DFT results

crystal	space group	system	observed	method	remark	cell volume per atom [Å3/atom]
Pb2Ge3Si3	Pm	-	-	DFT (PBEsol)	-	25.3
BaCsP	No. 129	-	-	PET-OMat-S+D3(BJ) (machine-learned potential)	-	42.6
magnesium sulphide	No. 136	-	MgS (Fm-3m): volume = 17.61 Å³/atom (diffraction)	optB88-vdW	-	23.7
PbMgS$_{2}$	No. 186	-	-	SCAN+rVV10	-	25.3
WO3	Pnma	-	WO3 (P21/c): volume = 13.22 Å³/atom (diffraction)	DFT (r2SCAN)	-	13.0
AuSeH	No. 2	-	-	DFT-LDA	doubtful: it relaxed to a cell whose proportions differ from the given one's by over 8%	18.7
Si$_{5}$C	No. 156	-	-	DFT-LDA	-	16.3
NbPdGe	P63mc	-	-	DFT (r2SCAN)	-	16.0
Au$_{2}$CaSrP$_{2}$	No. 44	-	-	PET-OMat-S (machine-learned potential)	-	22.5
Cd$_{2}$Hg$_{2}$S$_{3}$Te	No. 160	-	-	vdW-DF3-opt2	-	28.1
SnPb$_{3}$S$_{4}$	No. 12	-	-	LAK	-	27.6
chalcopyrite ZGP	No. 122	-0.5% biaxial strain in the (110) plane	unstrained ZnGeP2 (I-42d): volume = 20.05 Å³/atom (diffraction)	DFT (r2SCAN)	-	19.8
NaSbSe2	R-3m	-	-	HSE12s	-	25.7
BaAgBSe3	C2/m	at 6 GPa	-	SG4	-	21.4
silicon carbide	No. 187	-	SiC (R3m): volume = 10.33 Å³/atom (diffraction)	DFT-LDA	-	13.1
Al$_{2}$BiLaO$_{6}$	No. 44	-	-	DFT (PBEsol)	-	10.8